Simulation summary

We ran MACE-MPA-0 (machine-learned potential) on Sc2GaN3 (Immm, orthorhombic) and found that its volume is 10.9 Å^3/atom.
When MnP-type chromium(III) phosphide is calculated with DFT (PBE), the volume is 12.1 Å^3/atom. As measured, it has a volume of 12.47 Å³/atom (diffraction).
We ran DFT (PBE) on GaAlAs2 (Pmn2_1, orthorhombic) and found that its volume is 23.7 Å^3/atom.
When a two-dimensional crystal of GeBi2S2Te2 is calculated with HSE06 hybrid DFT, the calculated band gap is 1.26 eV.
When Al2S3 (P61) (at 2 GPa) is calculated with PET-OMat-S+D3(BJ) (machine-learned potential), the volume is 19.6 Å^3/atom.
When TaNbP2 (Imm2) (+0.5% biaxial strain in the (010) plane) is calculated with DFT (PBEsol), the volume is 15.7 Å^3/atom.
We ran DFT-LDA on CaZnO2 (P-4m2, tetragonal) and found that its heat of formation is -2.35 eV/atom.
When SnGeO4 (P-3m1, trigonal) is calculated with rVV10, the mass density is 5.609 g/cm³, the ⟨dNN⟩ is 2.055 Å, the a-axis length is 3.105 Å, the cell parameter along the c axis is 9.053 Å and the ⟨dNN⟩ (O site, 3-fold coordination) is 2.055 Å.
When LuSc3Ga2Al2O12 (R3, rhombohedral) (+1.2% [0001] uniaxial strain) is calculated with r2SCANh, the calculated minimum vertical band gap is 5.911 eV.
When yttrium monoaluminate (R-3, rhombohedral) (+1% biaxial strain parallel to (0001)) is calculated with DFT (PBEsol), the a-axis length is 5.258 Å, the cell parameter along the c axis is 14.20 Å, the mass density is 4.803 g/cm³, the ⟨dNN⟩ is 1.978 Å, the d_min(O–first shell) is 1.928 Å and the maximum distance from O to its first-shell neighbors is 2.179 Å. Measurements on unstrained YAlO3 (Pnma) find a density of 5.37 g/cm³ (298 K, Ce-activated).
We ran DFT (PBEsol) on xenotime-type scandium(III) phosphate and found that its ε(0) is 11.4.
We ran SevenNet-0 (machine-learned potential) on SiSn (Imm2) and found that its Hill shear modulus is 16.82 GPa, its aggregate Young's modulus Y (VRH) is 45.76 GPa, its Poisson's ratio (Voigt–Reuss–Hill average) is 0.360, its empirically estimated Vickers hardness is 2.541 GPa, its polycrystalline longitudinal elastic wave velocity vl is 4.149 km s⁻¹ and its isotropic aggregate VS is 1.941 km s⁻¹.
When RbNaCuBr4 (I-4m2, tetragonal) is calculated with DFT (PBEsol), the heat of formation is -1.04 eV/atom.
We ran rVV10 on Al3B5N6P2 (P3m1, trigonal) (remark: doubtful: the gap is so narrow that the bands may be inverted) and found that its conduction-band effective mass is 0.07 m_e.
When MoAsI (Pnma, orthorhombic) (+0.5% biaxial strain parallel to (001)) is calculated with PBE+D3(BJ), the maximum distance from As to its first-shell neighbors is 2.897 Å and the out-of-plane strain normal to (001) is -0.258 %.
We ran DFT (PBEsol) on beta-pyrochlore CsW2O6 (-4.5% biaxial (001) strain at constant perpendicular cell length) and found that its density of states N(E) averaged over approximately EF ± 0.4 eV is 0.483 states/eV per atom, its E_strain is 63.94 meV atom⁻¹ and its average of the two in-plane principal stresses (tension taken as positive) is -15.49 GPa.